Crystal  Symmetry  Case  Theory  Remark  Result  experiment
Cu$_{2}$NF  No. 115  (001) biaxial strain, ε = +3%  GGA-PBE  -  density of electronic states g(E) within roughly 0.2 eV on either side of the Fermi level 0.363 states/eV per atom; average band velocity magnitude at E$_{F}$ 3.324 10⁵ m/s; average in-plane stress (tensile positive) 4.021 GPa  -
LuBiAl2O6  R32  -  r²SCAN  doubtful: it includes the strain energy of another functional's geometry  E$_{form}$ -2.98 eV/atom  -
fcc Ag  -  uniaxial strain ε = +1% along [001]  GGA-PBE  -  theoretical density 10.05 g cm⁻³; ⟨d$_{NN}$⟩ 2.917 Å; minimum distance from Ag to its nearest neighbors 2.917 Å; distance from Ag to its farthest first-shell neighbor 2.939 Å; average lateral strain -0.448 %  unstrained Ag (cubic, Fm-3m): density = 10.49 g/cm³
RuVO$_{4}$  No. 65  -  SevenNet-0 (machine-learned potential)  doubtful: it relaxed to a cell whose proportions differ from the given one's by over 8%  bulk modulus B 228 GPa  -
V6CoCu  P-6m2  -  GGA-PBE  -  density of electronic states g(E) within roughly 0.2 eV on either side of the Fermi level 1.521 states/eV per atom; DOS spin polarization near E$_{F}$ 3.25 %; largest local spin magnetic moment μ$_{spin}$ 0.586 μB  -
α-Sn  -  -  GGA-PBE  -  cell volume per atom 36.5 Å3/atom  volume = 34.19 Å³/atom (diffraction)
rutile NbO2  P42/mnm  -  vdW-DF2  -  E$_{form}$ -2.85 eV/atom  formation enthalpy = -797 kJ/mol (rutile type)
B33 HfPt  -  -  GGA-PBEsol  -  theoretical density 17.04 g cm⁻³; ⟨d$_{NN}$⟩ 2.718 Å; lattice parameter a 3.339 Å; length of lattice vector b 10.23 Å; unit-cell edge length c 4.261 Å; average distance from the Hf site to its 7 nearest neighbors 2.798 Å  -
Ga7P6As  Imm2  -1% uniaxial strain along [100]  GGA-PBE  -  cell volume per atom 21.1 Å3/atom  -
HfTi4V2N7  R3m  -  rVV10  doubtful: it includes the strain energy of another functional's geometry  E$_{form}$ -1.53 eV/atom  -
ordered Ga$_{0.75}$Al$_{0.25}$As  No. 38  at 8 GPa  PET-OMat-S (machine-learned potential)  -  cell volume per atom 21.4 Å3/atom  -
ordered Mg$_{0.5}$Zn$_{0.5}$O  No. 8  uniaxial strain ε = +2% along [100]  GGA-PBE  -  lattice parameter a 12.11 Å; length of lattice vector b 3.283 Å; unit-cell edge length c 7.700 Å; theoretical density 4.090 g cm⁻³; ⟨d$_{NN}$⟩ 1.994 Å; minimum distance from Zn to its nearest neighbors 1.997 Å  -
ordered Na$_{3}$OBr$_{0.5}$I$_{0.5}$  No. 123  (100) biaxial strain, ε = +1%  GW (G0W0 from PBE)  -  theoretical minimum direct band gap 3.166 eV  -
RbNaO8Br2  R3m  -  PBEsol+D3(BJ)  doubtful: it includes the strain energy of another functional's geometry  E$_{form}$ -0.31 eV/atom  -
RhCo$_{2}$Ni  No. 25  uniaxial strain ε = +1.2% along [010]  GGA-PBE  -  lattice parameter a 2.588 Å; length of lattice vector b 4.184 Å; unit-cell edge length c 4.412 Å; theoretical density 9.715 g cm⁻³; ⟨d$_{NN}$⟩ 2.522 Å; minimum distance from Co to its nearest neighbors 2.496 Å  -
ordered HfGe$_{0.5}$Si$_{0.5}$O$_{4}$  No. 82  -  SevenNet-l3i5 (machine-learned potential)  without LO-TO splitting  highest optical phonon frequency at Γ 813 cm⁻¹  -
Fe3Co2Ni  Cmmm  +1.5% biaxial strain in the (010) plane, other dimensions held  GGA-PBE  -  ⟨d$_{NN}$⟩ 2.475 Å; minimum distance from Co to its nearest neighbors 2.460 Å; distance from Co to its farthest first-shell neighbor 3.050 Å  -
Cs$_{3}$Bi  No. 225  in the unit cell of Cs$_{3}$Sb  r²SCAN  -  m$_{e}$* 0.17 m0  -
AgBO$_{2}$  No. 122  -  MACE-MPA-0 (machine-learned potential)  -  elastic constant C$_{44}$ 83.67 GPa; ν$_{VRH}$ 0.314; longitudinal wave velocity of the polycrystalline aggregate 6.510 km/s; isotropic aggregate V$_{S}$ 3.391 km/s; θ$_{D}$ from elastic constants 532.7 K  -
ZrSSe  No. 164  -  PBE+D3(BJ)  -  cell volume per atom 23.0 Å3/atom  -
SnSiO4  C2221  -  GGA-PBEsol  -  E$_{form}$ -2.12 eV/atom  -
1T-HfS$_{2}$  -  -  HSEsol  -  theoretical band gap 1.55 eV  band gap = 1.96 eV (1T octahedral layered)
GaP  No. 194  at 3 GPa  rev-vdW-DF2  doubtful  unit-cell edge length c 6.646 Å  -
GeSi$_{2}$O$_{6}$  No. 21  (001) biaxial strain, ε = +1.2%  GGA-PBE  -  strain energy 1.543 meV/atom; average in-plane stress (tensile positive) 1.384 GPa  -
ordered AlTe$_{0.5}$Se$_{0.5}$  -  free-standing 2D crystal  LDA  -  ionization potential (IP) 5.42 eV  -
CuZr  No. 221  -  GGA-PBEsol  -  bulk modulus B 135 GPa  CuZr (amorphous): bulk modulus = 121.5 GPa (ultrasonic velocity)
GeHfN$_{2}$  No. 166  -  GGA-PBE  doubtful: the gap is so narrow that the bands may be inverted  hole effective mass m$_{h}$* harmonically averaged over directions 0.248 m0  -
BaPbHf$_{2}$O$_{6}$  No. 25  uniaxial strain ε = +0.8% along [001]  SCAN  -  strain energy 0.569 meV/atom; σ$_{uniaxial}$ (tensile > 0) 1.611 GPa  -
LaSnAlTiO$_{6}$  No. 216  -  SCAN  -  cell volume per atom 11.4 Å3/atom  -
ordered CdS$_{0.75}$Se$_{0.25}$  No. 8  under biaxial strain of -4.5% in the (001) plane, other dimensions fixed  PET-OMAD-S (machine-learned potential)  -  strain energy 44.71 meV/atom; average in-plane stress (tensile positive) -6.833 GPa  -
ordered Ge$_{1.5}$Si$_{1.5}$N$_{4}$  No. 174  (0001) biaxial strain, ε = -0.8%  GGA-PBEsol  -  lattice parameter a 7.771 Å; unit-cell edge length c 3.005 Å; theoretical density 4.377 g cm⁻³; ⟨d$_{NN}$⟩ 1.759 Å; minimum distance from Si to its nearest neighbors 1.727 Å; distance from Si to its farthest first-shell neighbor 1.753 Å  -
PdNi$_{3}$Ge$_{4}$  No. 6  uniaxial strain ε = -3% along [100]  GGA-PBEsol  -  density of electronic states g(E) within roughly 0.2 eV on either side of the Fermi level 0.331 states/eV per atom; strain energy 6.209 meV/atom; σ$_{uniaxial}$ (tensile > 0) -4.314 GPa  -